DFT results

When CuAsS (Pnma) is measured, the volume is 19.37 Å³/atom (diffraction) and the formation enthalpy is -64.3 kJ/mol (at 298 K, by electromotive force measurements). We ran a learned potential, on a structure that the potential relaxed and DFT didn't on CuAsS (Imm2) and found that its volume of the MLFF-optimized structure without DFT optimization is 19.11 Å3/atom, its E<sub>f</sub> (MLIP energy and geometry, not DFT-relaxed) is -0.161 eV atom⁻¹ and its energy relative to competing phases from a machine-learning potential, on a geometry optimized with the potential but not with DFT is 80 meV/atom.
When LiMnCoAs (F-43m) is calculated with DFT (r2SCAN), the ρ is 6.80 g/cc, the cohesion energy is 3.34 eV atom⁻¹ and the Fermi-level density of states is 0.304 per eV per atom.
When monoclinic Tl<sub>2</sub>ZnBr<sub>4</sub> (P2<sub>1</sub>/m) is calculated with r²SCAN+rVV10, the atomic volume is 31.6 Å3/atom.
In the lab, CrO(OH) (Pmn21) shows a bulk modulus of 191 GPa (300 K, synchrotron X-ray diffraction to 6.2 GPa). We ran DFT-PBE on orthorhombic chromium oxyhydroxide (Pmn2<sub>1</sub>) and found that its bulk modulus K is 162 GPa.
When orthorhombic silver tantalate (Pnma) is calculated with hybrid DFT (HSE06), the formation enthalpy is -2.09 eV atom⁻¹.
We ran DFT (r2SCAN) on hexagonal Ru<sub>4</sub>Ir<sub>3</sub>B<sub>3</sub> (P6<sub>3</sub>mc) and found that its ρ is 14.45 g/cc, its ΔE vs. competing phases is 140 meV/atom, its cohesion energy is 6.60 eV atom⁻¹ and its Fermi-level density of states is 0.99 per eV per atom.
We ran r²SCAN+D4 on monoclinic IrAsTe<sub>2</sub>Cl (P2<sub>1</sub>) and found that its ρ is 7.61 g/cc and its ΔE vs. competing phases is 132 meV/atom.
When orthorhombic VReB (Cmcm) is calculated with DFT-PBE, the atomic volume is 11.0 Å3/atom.
We ran r²SCAN+U on monoclinic KMn<sub>2</sub>O<sub>4</sub> (P2<sub>1</sub>) and found that its ρ is 2.85 g/cc and its ΔE vs. competing phases is 275 meV/atom.
When tetragonal Li<sub>2</sub>TlAlO<sub>4</sub> (I-42m) is calculated with DFT (r2SCAN), the magnetic moment is 0.00 Bohr magnetons per atom.
We ran r²SCAN+rVV10 on orthorhombic ThMn<sub>6</sub>Sn<sub>6</sub> (Immm) and found that its magnetic moment is 1.57 Bohr magnetons per atom.
We ran r²SCAN+rVV10 on AgGaO2 (Pna21) and found that its shear modulus is 15 GPa and its elastic modulus (E) is 43 GPa.